First-principles data

GGA-PBEsol gives Ge$_3$Sn (P-4m2) a formation energy of 0.04 eV/atom.

GGA-PBEsol predicts that LaYScBiO6 (Pm) has a mean distance d$_{avg}$ of the 5 nearest atoms from the Y site of 2.193 Å.

GGA-PBE gives Tl4ClBr3 (Cmmm) an a-axis lattice constant of 8.013 Å, a lattice parameter b of 16.02 Å, a c lattice constant of 4.008 Å, a ρ of 7.053 g/cc and an average nearest-neighbor distance of 3.440 Å.

revTPSS gives HZO (Cmmm) (remark: doubtful: it includes the strain energy of another functional's geometry) a formation energy of -3.45 eV/atom.

MACE-MPA-0+D3(BJ) (machine-learned potential) predicts that Sc$_2$InAlO$_6$ (R3) has a wavenumber of the lowest-lying optical phonon at the Brillouin zone centre (negative if imaginary) of 168.1 cm⁻¹.

PET-OMat-S+D3(BJ) (machine-learned potential) gives α-germanium nitride (+1% uniaxial strain along [0001]) a ΔE vs. the undeformed cell of 1.015 meV/atom and a σ$_{uniaxial}$ (tensile > 0) of 2.626 GPa.

PET-OMat-S+D3(BJ) (machine-learned potential) gives indium antimonide-I a cell volume per atom of 35.2 Å³/atom. Measurements on it find a volume of 33.98 Å³/atom (diffraction).

EAM (force field) gives TaMo (Cmmm) (+0.75% biaxial strain in the (100) plane) a wavenumber of the lowest-lying optical phonon at the Brillouin zone centre (negative if imaginary) of 117.3 cm⁻¹.